Calculated properties

1. PrNiIn (space group C2/m), no spin: DFT (r2SCAN) average volume per atom 22.4 Å³ per atom
2. rubidium iodate (space group R3m, no. 160): DFT (r2SCAN) average volume per atom 18.7 Å³ per atom; vs observed: RbIO3 (Pm-3m): volume = 18.47 Å³/atom (diffraction)